Calculated properties

Task: estimate the PBE+D3(BJ) result for MoWSe2Te2 (P3m1).
Answer: CBM effective mass 0.45 m_e

Task: estimate the DFT (LDA) result for Cu3F2Br4 (I4/mmm) (remark: doubtful; without LO-TO splitting).
Answer: highest optical phonon frequency at Γ 578 1/cm

Task: estimate the hybrid DFT (HSE06) result for ZrSnO3 (R3m) (biaxial ε_∥ = +0.5%, (0001) plane).
Answer: calculated bandgap energy 3.68 eV

Q: What does AM05 give for Al2CuCo (P4/mmm) (uniaxial strain ∥ [100]: +1.5%, transverse dimensions constant)?
A: The mean density of states in a window of roughly ±0.2 eV centred on E_F is 0.488 states/eV per atom, the mean carrier speed at the Fermi energy is 4.691 10⁵ m/s, the spin polarisation in the vicinity of the Fermi level is -0.09 % and the largest atomic spin magnetic moment is 0.307 Bohr magnetons.

Q: What does rev-vdW-DF2 give for AlB2Sb3 (Fmm2)?
A: The density ρ is 4.555 g/cm3, the mean nearest-neighbour distance is 2.222 angstrom, the lattice parameter along the a axis is 3.936 angstrom, the c lattice constant is 20.90 angstrom and the average first-shell bond length around the Sb site is 2.194 angstrom.

Task: estimate the DFT-PBE result for Pt4S3Se5 (P3m1).
Answer: mean density of states in a window of roughly ±0.4 eV centred on E_F 0.205 states/eV per atom

Q: What does DFT-PBEsol give for NiK2O2 (I4/mmm) (biaxial ε_∥ = -3%, (001) plane)?
A: The volume is 18.5 Å³/atom.
Measurements on unstrained NiK2O2 (I4/mmm) find a volume of 20.06 Å³/atom (diffraction).

Q: What does DFT-PBE give for In2GaAlO6 (Cm)?
A: The ΔH_f is -1.90 eV/atom.

Task: estimate the DFT (r2SCAN) result for Al3Ga3P4As2 (Pmm2).
Answer: CBM effective mass 0.36 m_e

Q: What does HSE06@PBE give for hafnium oxide (C2/m)?
A: The calculated lowest direct bandgap is 7.148 eV.
Experimentally, HfO2 (phase not stated) has a smallest direct gap of 5.9 eV.

Q: What does revTPSS give for VLiF3 (R-3)?
A: The net spin moment is 0.00 μB per atom.

Task: estimate the PET-OMat-S (machine-learned potential) result for MnAs4 (P-1).
Answer: compression modulus 90 GPa

Task: estimate the PET-OMat-S (machine-learned potential) result for MoHfC (P3m1).
Answer: Hill shear modulus 82.67 GPa, Young's modulus (Voigt–Reuss–Hill average) 217.7 GPa, C11 360.7 GPa, C12 106.4 GPa, C13 124.4 GPa and C33 348.5 GPa

Q: What does DFT-PBE give for bcc tantalum?
A: The compression modulus is 195 GPa.
Experimentally, it has a bulk modulus of 196.3 GPa.

Task: estimate the HSE06@PBE result for anti-Ruddlesden-Popper Ca4Sb2O (I4/mmm).
Answer: calculated lowest direct bandgap 2.008 eV

Q: What does hybrid DFT (HSE06) give for Ni3CdGe4O8 (Pm) (remark: not the ground state)?
A: The largest atomic spin magnetic moment is 1.688 Bohr magnetons.

Task: estimate the DFT (r2SCAN) result for PtSnS2Se2 (P2/m) (remark: doubtful: it includes the strain energy of another functional's geometry).
Answer: ΔH_f -0.47 eV/atom

Task: estimate the HSE06@PBE result for Na2SeO (P-6m2) (under an applied pressure of 2.5 GPa).
Answer: calculated bandgap energy 1.29 eV

Q: What does DFT-PBE give for hexagonal zinc sulfide (biaxial ε_∥ = -2%, (0001) plane)?
A: The volume is 19.6 Å³/atom.
When unstrained ZnS (P63mc) is measured, the volume is 19.81 Å³/atom (diffraction).

Q: What does DFT (LDA) give for antimony (Pm-3m)?
A: The volume is 28.4 Å³/atom.
Measurements on Sb (Pm-3m) find a volume of 31.55 Å³/atom (diffraction).

Q: What does DFT-PBE give for Al2Ga3Sb5 (R3m) (-1.5% strain applied along the [11-20] axis)?
A: The lattice parameter along the a axis is 4.400 angstrom, the c lattice constant is 53.97 angstrom, the density ρ is 4.849 g/cm3, the mean nearest-neighbour distance is 2.681 angstrom, the smallest first-neighbour distance of gallium is 2.679 angstrom and the maximum distance from Ga to its first-shell neighbors is 2.694 angstrom.

Q: What does MACE-MPA-0 (machine-learned potential) give for GeSi3 (C2/m) (+1.5% strain applied along the [100] axis)?
A: The energy difference ΔE with respect to the unstrained lattice is 2.054 meV per atom and the uniaxial stress (+ tensile, − compressive) is 2.075 GPa.

Task: estimate the DFT-PBEsol result for Zr2LaNaO6 (I-42m).
Answer: hole effective mass m_h* harmonically averaged over directions 1.197 m_e

Task: estimate the r²SCAN+D4 result for luzonite-type Ga3InAs4.
Answer: volume 23.8 Å³/atom

Task: estimate the DFT-PBE result for TiPtSi (F-43m) (+1% uniaxial strain along [001]).
Answer: volume 17.1 Å³/atom

Task: estimate the PBE0@PBE result for In3AlO6 (R3).
Answer: calculated bandgap energy 3.78 eV

Q: What does PBE0@PBE give for GaAlIn2N4 (Pmm2)?
A: The calculated bandgap energy is 1.94 eV.

Task: estimate the DFT-PBEsol result for perovskite potassium magnesium fluoride (Pm-3m).
Answer: volume 12.7 Å³/atom
In experiments on KMgF3 (Pm-3m), the volume is 12.67 Å³/atom (diffraction).

Task: estimate the DFT (r2SCAN) result for AlBN2 (P-6m2).
Answer: calculated lowest direct bandgap 2.951 eV

Q: What does DFT-PBE give for ZnCdSeTe (P3m1) (biaxial ε_∥ = +2.25%, (11-20) plane)?
A: The hole effective mass m_h* harmonically averaged over directions is 0.153 m_e, the energy difference ΔE with respect to the unstrained lattice is 6.933 meV per atom and the average in-plane normal stress (+ tensile, − compressive) is 1.730 GPa.

Q: What does SevenNet-l3i5 (machine-learned potential) give for ZnGeCSe (I212121)?
A: The volume is 17.6 Å³/atom.

Q: What does MACE-MPA-0 (machine-learned potential) give for ScGa2AlO6 (Cm) (remark: without LO-TO splitting)?
A: The highest optical phonon frequency at Γ is 702 1/cm.